KSbO3 (space group R-3)
functional: DFT (r2SCAN)
average volume per atom: 15.4 Å³ per atom
experiment: volume 15.11 Å³/atom (diffraction)